{"compound": "Ba2Cu3AgO4", "space_group": "C2/m, No. 12", "system": "pressure: 3 GPa", "method": "DFT-PBEsol", "calculated smallest direct gap [eV]": 1.488}
{"compound": "KLi2As", "space_group": "R-3m, No. 166", "method": "TASK", "electron effective mass [electron masses]": 0.33}
{"compound": "KSbS2", "space_group": "P-3m1, No. 164", "method": "SCAN", "formation energy [eV per atom]": -0.8}
{"compound": "BaSr5Mg2Ag4", "space_group": "I4/mmm, No. 139", "method": "DFT-r2SCAN", "density [g/cm³]": 4.468, "mean distance to the nearest neighbour [Å]": 3.422, "lattice constant a [Å]": 5.634, "lattice constant c [Å]": 24.72, "mean distance from Ba to its 13 nearest neighbours [Å]": 3.676, "mean distance from Sr to its 13 nearest neighbours [Å]": 3.673}
{"compound": "wurtzite GaN", "space_group": "P63mc", "method": "PET-OMAD-S (machine-learned potential)", "formation energy [eV per atom]": -0.6, "experiment": "formation enthalpy -37.7 kcal/mol (standard heat of formation extracted from N2 equilibrium pressure curve, equilibrium N2 pressure)"}
{"compound": "NaIrS2", "space_group": "P-3m1, No. 164", "method": "DFT-r2SCAN", "formation energy [eV per atom]": -0.9}
{"compound": "Sn4Te5", "space_group": "I4/m, No. 87", "method": "DFT-PBEsol", "volume [Å³ per atom]": 32}
{"compound": "Pb3Zr2TiO9", "space_group": "P3m1, No. 156", "method": "AM05", "remark": "doubtful: it includes the strain energy of another functional's geometry", "formation energy [eV per atom]": -2.5}
{"compound": "HfTa2", "space_group": "P6/mmm, No. 191", "method": "DFT-HSE06", "remark": "without LO-TO splitting", "highest zone-center phonon [cm⁻¹]": 157}
{"compound": "monoclinic gallium(III) selenide", "system": "ε_biax = +3% in the (010) plane", "method": "DD-RSH-CAM", "calculated band gap [eV]": 2.3, "experiment": "unstrained Ga2Se3 (β, Cc): band gap 2.04 eV (77 K, indirect, electroabsorption)"}
{"compound": "ordered Si0.5Ge0.25Sn0.25", "space_group": "P3m1, No. 156", "system": "ε_biax = -2% in the (10-10) plane", "method": "DFT-HSE06", "calculated band gap [eV]": 0.0}
{"compound": "NbRhAl2", "space_group": "P4/mmm, No. 123", "method": "MACE-MPA-0 (machine-learned potential)", "elastic constant C44 [GPa]": 120.5, "Poisson's ratio (Hill average)": 0.294, "longitudinal speed of sound in a polycrystal [km/s]": 6.471, "transverse speed of sound in a polycrystal [km/s]": 3.493, "elastic Debye temperature [K]": 470.9}
{"compound": "Ga5Al2P3Sb4", "space_group": "R3m, No. 160", "method": "DFT-HSE06", "calculated smallest direct gap [eV]": 0.151}
{"compound": "ScAu2Sn", "space_group": "I4/mmm, No. 139", "method": "PET-OMAD-S (machine-learned potential)", "remark": "doubtful", "shear modulus (Hill average) [GPa]": 13.24, "Young's modulus (Hill average) [GPa]": 38.12, "elastic constant C11 [GPa]": 145.2, "elastic constant C12 [GPa]": 65.59, "elastic constant C13 [GPa]": 104.6, "elastic constant C33 [GPa]": 106.5}
{"compound": "Pb3GeSSe3", "space_group": "Cm, No. 8", "system": "same cell size and shape as Pb3SnSSe3", "method": "DFT-HSE06", "mean distance to the nearest neighbour [Å]": 2.797, "mean distance from the Ge site to its 6 nearest neighbours [Å]": 2.978}
{"compound": "thorium nitride fluoride", "space_group": "R-3m, No. 166", "system": "ε_biax = +0.75% in the (0001) plane", "method": "DFT-HSE06", "volume [Å³ per atom]": 16}
{"compound": "BiAlF6", "space_group": "R-3", "system": "at 12 GPa", "method": "DFT-HSE06", "volume [Å³ per atom]": 11}
{"compound": "LaInSc2Te2", "space_group": "P4mm, No. 99", "method": "DFT (LDA)", "calculated band gap [eV]": 0.0}
{"compound": "HfTaSi", "space_group": "Ima2", "method": "PET-OMat-S (machine-learned potential)", "formation energy [eV per atom]": -0.6}
{"compound": "Ni3Ag3O4", "space_group": "R-3m, No. 166", "method": "DFT-r2SCAN", "formation energy [eV per atom]": -0.2}
{"compound": "Ti2Bi", "space_group": "I4/mmm, No. 139", "system": "ε_biax = +3% in the (100) plane", "method": "DFT-HSE06", "remark": "without LO-TO splitting", "highest zone-center phonon [cm⁻¹]": 279}
{"compound": "ScBi2SbSe2Te4", "space_group": "Pm", "method": "HSE06+D3(BJ)", "highest zone-centre vibration of the computed cell [cm⁻¹]": 239.4, "energy of mixing from ScSb3Se2Te4 and ScBi3Se2Te4 in the Pm structure [meV/atom]": 2.565}
{"compound": "Ta2NbRu", "space_group": "Fm-3m, No. 225", "method": "rev-vdW-DF2", "volume [Å³ per atom]": 17}
{"compound": "MgCu2SnTe4", "space_group": "I-42m", "method": "PET-OMat-S (machine-learned potential)", "elastic constant C44 [GPa]": 23.49, "Poisson's ratio (Hill average)": 0.323, "longitudinal speed of sound in a polycrystal [km/s]": 3.516, "transverse speed of sound in a polycrystal [km/s]": 1.797, "elastic Debye temperature [K]": 191.4}
{"compound": "AgGaP2Se2S4", "space_group": "P1, No. 1", "method": "HSE06+D3(BJ)", "bulk modulus [GPa]": 38}
{"compound": "silver gallium telluride", "space_group": "P3m1, No. 156", "method": "HSE12s", "calculated band gap [eV]": 0.0, "experiment": "AgGaTe2 (chalcopyrite, I-42d): band gap 1.31 eV (300 K, direct)"}
{"compound": "Pb2MgSnTe4", "space_group": "R3m", "system": "-1% biaxial strain in the (11-20) plane", "method": "DFT-HSE06", "calculated band gap [eV]": 0.6}
{"compound": "iron(II) oxide", "space_group": "P42/mmc, No. 131", "method": "DFT-PBEsol", "remark": "not the ground state; without LO-TO splitting", "highest zone-center phonon [cm⁻¹]": 653, "experiment": "FeO (rock salt, Fm-3m): highest zone-centre phonon 320 cm⁻¹ (inelastic neutron scattering)"}
{"compound": "W2SnS3Se3", "space_group": "Cm, No. 8", "system": "ε_biax = -1.6% in the (001) plane", "method": "PET-OMat-S+D3(BJ) (machine-learned potential)", "energy relative to the unstrained cell [meV/atom]": 5.286, "mean in-plane stress, positive in tension [GPa]": -2.646}
{"compound": "Lu2Y2GaN5", "space_group": "R-3m, No. 166", "method": "PBE0", "elastic constant C33 [GPa]": 372.9, "elastic constant C44 [GPa]": 93.89, "Poisson's ratio (Hill average)": 0.304, "longitudinal speed of sound in a polycrystal [km/s]": 5.903, "transverse speed of sound in a polycrystal [km/s]": 3.131, "elastic Debye temperature [K]": 442.6}
{"compound": "ScIrCoIn", "space_group": "F-43m, No. 216", "method": "SevenNet-l3i5 (machine-learned potential)", "lowest optical phonon at the zone centre (negative if imaginary) [cm⁻¹]": 81.39}
{"compound": "La2Rh", "space_group": "Fm-3m, No. 225", "method": "PET-OMat-S (machine-learned potential)", "remark": "without LO-TO splitting", "highest zone-center phonon [cm⁻¹]": 92}